First-principles data

## Ga$_{2}$Cu$_{4}$ZrSc(11$\bar{2}$0) surface [P$\bar{6}$m2, no. 187], 8.3 Å thin film
LDA results
remark: doubtful: it includes the strain energy of another functional's geometry
γ$_{surf}$: 2.0 J m-2

## δ-AlLiO$_{2}$, neutral vacant Al site, 40-atom simulation cell
vdW-DF-cx results
net spin magnetisation per cell: 3 Bohr magnetons
largest atomic spin magnetic moment: 0.567 Bohr magnetons

## RuAlCo$_{8}$Ni$_{6}$ [I4/mmm, no. 139]
PET-OMat-S (machine-learned potential) results
bulk modulus: 175 GPa

## CuCo$_{2}$Nb [Fm$\bar{3}$m, no. 225], Ni replacing Cu, 1/8 substitution
HSE06 results
DOS within ~0.4 eV of E$_{F}$: 0.233 states/eV per atom

## Cu$_{3}$YP$_{2}$(001) surface [C2/m, no. 12], 19.0 Å thin film
PBEsol results
avg. NN distance r$_{NN}$: 2.392 Å
extent of the slab's atomic coordinates along the surface normal: 17.48 Å
closest atom–atom distance: 2.256 Å

## PdSr$_{2}$TeO$_{6}$ [C2/m, no. 12], Na replacing Sr, 1/6 substitution
HSE06 results
remark: doubtful: a hybrid seldom loses a moment, so this one has probably kept a false state from its start
computed largest energy gap near the Fermi level: 2.826 eV
computed electronic gap between occupied and empty levels: 0.000 eV
net spin magnetisation per cell: 0.000 Bohr magnetons
largest atomic spin magnetic moment: 0.201 Bohr magnetons

## Al$_{2}$BP$_{2}$As [P3m1, no. 156], Sb replacing P (next to 1 B), 1/18 substitution
PET-MAD-S 1.6 (machine-learned potential) results
substitution energy E$_{sub}$: 2.2 eV

## alpha-PbO$_{2}$
PBEsol results
volume: 14 Å3/atom
observed: volume = 13.49 Å³/atom (diffraction)

## AlRh$_{2}$Mg [P4/mmm, no. 123], Cd replacing Mg, 1/8 substitution
r2SCAN+SOC results
substitution energy E$_{sub}$: 0.8 eV

## Fe3Pd5 [P4/mmm], (110) surface, 5.7 Å film
r²SCAN results
remark: doubtful
spin polarization near E$_{F}$: -69.54 %

## Co$_{2}$BaP$_{2}$O$_{8}$ [R$\bar{3}$, no. 148], neutral vacant Co site, 52-atom simulation cell
HSE06 results
computed electronic gap between occupied and empty levels: 0.189 eV
net spin magnetisation per cell: 23 Bohr magnetons
largest atomic spin magnetic moment: 2.983 Bohr magnetons

## InLiSe$_{2}$ [R$\bar{3}$m, no. 166]
HSE06 results
computed bandgap: 1.6 eV
observed: InLiSe2 (Pna21): band gap = 2.85 eV

## AlGa$_{5}$P$_{5}$Sb [Pmm2, no. 25], neutral vacant Ga site (site 2 of 5), 24-atom simulation cell
AM05 results
remark: doubtful
net spin magnetisation per cell: 0.183 Bohr magnetons
largest atomic spin magnetic moment: 0.040 Bohr magnetons

## BaHBr$_{2}$ [P2/m, no. 10]
PBEsol results
remark: doubtful
hole effective mass (harmonic mean over directions): 0.877 m_0

## Sr2MgAg3Bi4 [P-4m2]
PBEsol results
DOS within ~0.4 eV of E$_{F}$: 0.185 states/eV per atom

## RaSrBr4 [R-3m], Na substituting for Sr, 1 in 4
r²SCAN results
remark: doubtful
net spin magnetisation per cell: 0.500 Bohr magnetons
largest atomic spin magnetic moment: 0.038 Bohr magnetons

## SnSrO$_{3}$ [Imma, no. 74], vanadium replacing Sn, 1/6 substitution
WC results
remark: doubtful: it includes the strain energy of another functional's geometry
substitution energy E$_{sub}$: -2.5 eV

## In$_{2}$Sc$_{3}$YN$_{6}$ [Pm, no. 6], Pb replacing In (site 2 of 2), 1/4 substitution
TASK results
computed largest energy gap near the Fermi level: 1.408 eV
computed electronic gap between occupied and empty levels: 0.000 eV

## La2NbO5 [I4/m], neutral O vacancy (next to 1 Nb), 32-atom cell
PBEsol results
remark: doubtful: the moment doesn't fit the electron count, so bands are partly filled on this k-mesh
net spin magnetisation per cell: 0.500 Bohr magnetons
largest atomic spin magnetic moment: 0.104 Bohr magnetons

## Pt8ZnIn5Ga2 [Amm2]
PET-OMAD-S (machine-learned potential) results
ΔH$_{f}$: -0.4 eV atom⁻¹

## CdLiI$_{3}$ [C2/m, no. 12], free-standing 2D crystal, thickness 1 layer
HSE06+D3 results
computed E$_{g}$^dir: 4.062 eV

## Al$_{2}$Pd [Fm$\bar{3}$m, no. 225], Pt replacing Pd, doped with 6.25% platinum
PBEsol results
remark: doubtful
DOS within ~0.4 eV of E$_{F}$: 0.346 states/eV per atom

## L12 TaCo3 [Pm-3m], Ga substituting for Co, 1 in 24
BLYP results
DOS within ~0.4 eV of E$_{F}$: 0.956 states/eV per atom

## Al$_{3}$Rh [P6$_{3}$/mmc, no. 194]
r2SCAN+rVV10 results
DOS within ~0.2 eV of E$_{F}$: 0.172 states/eV per atom

## Au$_{2}$In$_{3}$SbP$_{4}$ [Cm, no. 8]
r²SCAN results
avg. distance from Sb to its 6 NNs: 2.924 Å
avg. distance from P to its 6 NNs: 2.723 Å

## Ni$_{2}$NbMn$_{5}$Ta$_{4}$ [C2/m, no. 12]
PBEsol results
volume: 13 Å3/atom

## MgCaSb$_{2}$(100) surface [Pmmn, no. 59], 6.5 Å thin film
PBEsol results
γ$_{surf}$: 0.9 J m-2

## BiSb$_{5}$Se$_{9}$ [P31m, no. 157]
BLYP+D3 results
remark: doubtful: it includes the strain energy of another functional's geometry
ΔH$_{f}$: -0.3 eV atom⁻¹

## ordered YTe$_{0.5}$S$_{0.5}$(11$\bar{2}$0) surface [P6$_{3}$/mmc, no. 194], 6.0 Å thin film
vdW-DF2 results
work function φ: 3.5 eV

## ordered Ag$_{2}$SiSe$_{0.5}$S$_{0.5}$Te$_{2}$ [Cm, no. 8]
mBEEF results
average electron effective mass: 0.16 m_0

## Al$_{2}$CuAg$_{3}$ [P3m1, no. 156], Ga replacing Al (site 2 of 2), 1/8 substitution
OFR2 results
DOS within ~0.4 eV of E$_{F}$: 0.292 states/eV per atom

## NiPt$_{3}$(100) surface [I4/mmm, no. 139], 5.7 Å thin film
r²SCAN results
remark: doubtful: it includes the strain energy of another functional's geometry
γ$_{surf}$: 2.1 J m-2